Within optB86b-vdW, a two-dimensional structure of W₂Mo₂Se₆TeS (remark: doubtful) is found to have an E_vac − E_CBM of 4.01 eV.
The (100) surface of laurionite-type HPbOBr (d_slab = 10.9 Å) was studied in PBEsol, where its E_vac − E_CBM equals 3.81 eV.
Within HSE06, the (11-20) surface of Zn₃S₂Se (P3m1, no. 156) (d_slab = 7.7 Å) is found to have an E_vac − E_CBM of 3.13 eV.
In the lab, MoTe2 (P63/mmc) shows an electron affinity of 4.14 eV (film, 5.6 nm, UPS valence edge combined with the Tauc gap). Within LDA, a two-dimensional structure of 3R-molybdenum ditelluride (1-layer-thick film) is found to have an E_vac − E_CBM of 3.91 eV.
A two-dimensional structure of LaBiO₂I₂ (P4mm, no. 99) (N = 2 layers) was studied in PBE+D3(BJ) (remark: doubtful), where its E_vac − E_CBM equals 5.11 eV.
A two-dimensional structure of Cu₂WS₂Se₂ (Cmm2, no. 35) (1-layer-thick film) was studied in optB88-vdW (remark: doubtful), where its E_vac − E_CBM equals 4.18 eV.
Within HSEsol, the (10-10) surface of wurtzite BP (P63mc) (16.6 Å film) is found to have an E_vac − E_CBM of 4.22 eV.
Measurements on MoO3 (Pnma) find an electron affinity of 6.4 eV. A two-dimensional structure of molybdenum trioxide-II (N = 2 layers) was studied in rev-vdW-DF2, where its E_vac − E_CBM equals 6.99 eV.
Within HSE06, a two-dimensional structure of boron arsenide (P6₃/mmc, no. 194) (1-layer-thick film) is found to have an E_vac − E_CBM of 4.02 eV.
The (110) surface of ThSiO4 (I41/amd) (7.6 Å film) was studied in r²SCAN+SOC, where its E_vac − E_CBM equals 2.63 eV.
The (010) surface of Al₃BP₄ (Cm, no. 8) (d_slab = 5.6 Å) was studied in PBE0@PBE, where its E_vac − E_CBM equals 4.22 eV.
Within HSE06@PBE, the (010) surface of Ga₄AlPAs₄ (Cm, no. 8) (d_slab = 7.9 Å) is found to have an E_vac − E_CBM of 3.81 eV.
Within HSE06, the (11-20) surface of Al5As4Sb (R3m) (6.1 Å film) (remark: doubtful: the step to a band edge, which was taken from another method's bands, may not hold here) is found to have an E_vac − E_CBM of 4.92 eV.
In experiments on NaCl (Fm-3m), the electron affinity is 0.5 eV. Within PBE+D4, the (110) surface of rock salt sodium chloride (d_slab = 15.8 Å) is found to have an E_vac − E_CBM of 1.93 eV.
Within PBEsol, the (11-20) surface of lonsdaleite germanium (H-capped slab of thickness 8.0 Å) is found to have an E_vac − E_CBM of 3.26 eV.
Within PBE, the (100) surface of YSc₄N₅ (C2/m, no. 12) (d_slab = 9.4 Å) is found to have an E_vac − E_CBM of 3.13 eV.
Experimentally, the (110) surface of GaP (F-43m) has an electron affinity of 3.74 eV ((110) face, photoemission ionisation energy less the band gap). The (110) surface of zinc-blende GaP (F-43m) (5.8 Å film) was studied in PBEsol, where its E_vac − E_CBM equals 5.09 eV.
The (110) surface of ordered MgS₀.₅Se₀.₅ (P4/mmm, no. 123) (d_slab = 13.3 Å) was studied in LDA, where its E_vac − E_CBM equals 3.40 eV.
Within PBE0@PBE, the (11-20) surface of magnesium phosphide (P-3m1, no. 164) (d_slab = 12.4 Å) is found to have an E_vac − E_CBM of 2.78 eV.
As measured, the (110) surface of InSb (F-43m) has an electron affinity of 4.59 eV (single crystal, (110) face, photoelectric threshold minus gap). Within PBE, the (110) surface of zinc blende indium antimonide (d_slab = 11.7 Å) is found to have an E_vac − E_CBM of 4.02 eV.
Within PBE, the (010) surface of H-lanthanum borate (d_slab = 7.7 Å) is found to have an E_vac − E_CBM of 2.70 eV.
In the lab, SiO2 (phase not stated) shows an electron affinity of 0.9 eV. The (100) surface of α-cristobalite silica (P4₁2₁2, no. 92) (d_slab = 4.9 Å) was studied in LDA, where its E_vac − E_CBM equals 3.13 eV.
Within vdW-DF-cx, the (11-20) surface of Al3PAs2 (P3m1) (9.9 Å film) is found to have an E_vac − E_CBM of 4.53 eV.
Within HSE06, a two-dimensional structure of Janus SnSSe (P3m1, no. 156) (1-layer-thick film) (remark: doubtful) is found to have an E_vac − E_CBM of 5.19 eV.